Computed values

Compound, Symmetry, System, experiment, Functional, Result
Eu₃SnZnTe₅, #160, +1.5% biaxial strain in the (0001) plane, -, PBEsol, mean atomic volume 31 Å^3/atom
Cd₃SbI₃, #221, -, -, SCAN, mean atomic volume 32 Å^3/atom
La₄Y₂Ge₃Se₃, #8, -, -, HISS, theoretical energy gap 0.0 eV
SiSeS, Pbcm, Pbcm order with 67% unlike pairs, -, r2SCAN+D3(BJ), theoretical energy gap 2.5 eV
C5H4Br2OS2, C2/c, at 3 GPa, "C5H4Br2OS2 (C2/c) at ambient pressure: volume = 15.00 Å³/atom (100 K, diffraction)", rVV10, mean atomic volume 13 Å^3/atom
HfPt2Ni, I4/mmm, -, -, LDA, density of electronic states g(E) within roughly 0.2 eV on either side of the Fermi level 0.522 states/eV per atom; avg. Fermi velocity vF 3.679 10⁵ m/s
Nb₈Al, #139, -, -, r2SCAN, density of electronic states g(E) within roughly 0.2 eV on either side of the Fermi level 1.025 states/eV per atom
Ge2Si3C2, R3m, at 1.5 GPa, -, PET-OMat-S (machine-learned potential), mean atomic volume 15 Å^3/atom
Sn2Cd2SeTe3, R-3m, -, -, PBEsol, density of electronic states g(E) within roughly 0.2 eV on either side of the Fermi level 0.173 states/eV per atom
Ti2CoPd2Si4, P-3m1, on the lattice of Ti2CoNi2Si4, -, r2SCAN, bulk modulus 251 GPa
CrHf₂NbN₄, #12, -, -, BLYP, magnetic moment per atom 0.3 μB/atom
C32H22O2, P21/c, -, -, DD-r2SCANH, theoretical energy gap 3.1 eV
KCdCrBr₆, #149, "+1% biaxial strain in the (0001) plane, other dimensions held", -, SevenNet-l3i5 (machine-learned potential), energy difference ΔE with respect to the unstrained lattice 0.924 meV/atom; mean in-plane stress σ∥ (positive = tensile) 0.421 GPa
CrCoFe₆Pt₂Ni₆, #8, -, -, PET-OMat-S (machine-learned potential), mean atomic volume 12 Å^3/atom
α-TeO₂, #92, -, "optical gap = 3.69 eV (from a Tauc plot for an indirect gap, at room temperature, by diffuse reflectance, on a powder)", DD-RSH-CAM, theoretical energy gap 4.8 eV
marcasite RhN₂, -, +0.8% uniaxial strain along [010], -, PET-OMat-S (machine-learned potential), mean atomic volume 9 Å^3/atom